crystal & space group & case & theory & average volume per atom [Å³/atom] & observed \\
\hline
Hg2Zn5S5Se2 & R3m, no. 160 & (0001) in-plane biaxial strain of -0.8% & r²SCAN & 22.0 & - \\
ZrTa3Si2 & Fmm2, no. 42 & - & SOGGA11 & 17.2 & - \\
BaCuZn2 & Cmcm & +2% biaxial strain in the (100) plane & r²SCAN & 23.3 & - \\
ordered Mg2SnS0.5Te2.5 & P3m1, no. 156 & - & r²SCAN & 27.1 & - \\
IrCo4Ni2 & R3m & -1% biaxial strain in the (0001) plane & GGA-PBEsol & 11.0 & - \\
TaCl3Br & C2/m, no. 12 & - & DFT-LDA & 23.2 & - \\
ordered MgMo0.75W0.25N2 & Imm2, no. 44 & (001) in-plane biaxial strain of -3% & GGA-PBEsol & 9.1 & - \\
C5H4N2O2 & P21/m, no. 11 & [010] axis strained uniaxially by -3% & PET-OMAD-S+D3(BJ) (machine-learned potential) & 9.1 & unstrained C5H4N2O2 (P21/m): volume 10.17 Å³/atom (293 K, diffraction) \\